Computed values

Compound, Symmetry, System, Theory, "Coherence (tunnelling) conductivity normalised to total κL at 300 K (BTE, MLIP force constants) [%]", Fraction of the scattering of heat-carrying phonons arising from four-phonon (4ph) processes at 300 K in a Boltzmann transport calculation with a machine learning interatomic potential (MLIP) [%], "Mean free path above which phonons carry half of the heat at 300 K (Boltzmann transport, machine-learned potential) [nm]", "κL along a at 300 K (MLIP, BTE) [W/(m K)]", bb component of the lattice thermal conductivity tensor at 300 K (BTE with MLIP force constants) [W/(m K)], c-axis lattice thermal conductivity at 300 K from the Boltzmann transport equation with a machine-learned potential [W/(m K)], experimental value
cadmium tin arsenide (CdSnAs₂), No. 122, "temperature: 300, grain: 50", "Boltzmann equation in PET-MAD, on a structure that the potential relaxed and DFT didn't", 1.28, 15.3, 292.7, 10.20, 10.20, 10.49, "thermal conductivity = 4 W/(m K) (298 K), thermal conductivity = 4 W/(m K) (chalcopyrite, 300 K)"
AgBe2AlTe4, I-42m, temperature: 300, "Boltzmann equation in PET-MAD, on a structure that the potential relaxed and DFT didn't", 0.97, 13.7, 132.9, 6.98, 6.98, 5.99, -
strontium hafnate (SrHfO₃), No. 62, temperature: 300, "Boltzmann equation in PET-MAD, on a structure that the potential relaxed and DFT didn't", 13.93, 8.7, 9.0, 3.98, 4.77, 4.14, "thermal conductivity = 5.2 W/(m K) (at 300 K), thermal conductivity = 5.2 W/(m K) (perovskite, polycrystal, 298 K)"
BaSr2As2O8, R-3, temperature: 300, "Boltzmann equation in PET-MAD, on a structure that the potential relaxed and DFT didn't", 17.07, 12.5, 7.1, 1.69, 1.69, 2.50, -
Cs₂PbSn, No. 98, temperature: 300, "Boltzmann equation in PET-MAD, on a structure that the potential relaxed and DFT didn't", 31.00, 8.0, 17.6, 0.25, 0.25, 0.24, -
LiNi3CoO8, R-3m, temperature: 300, "Boltzmann equation in PET-MAD, on a structure that the potential relaxed and DFT didn't", 1.09, 6.3, 89.5, 32.42, 32.42, 24.24, -
LiCaInP2, P3m1, temperature: 300, "Boltzmann equation in PET-MAD, on a structure that the potential relaxed and DFT didn't", 1.04, 5.5, 65.8, 6.43, 6.43, 4.48, -
indium sulfide (In₂S₃), No. 167, temperature: 300, "Boltzmann equation in PET-MAD, on a structure that the potential relaxed and DFT didn't", 7.24, 9.4, 35.9, 3.07, 3.07, 4.41, -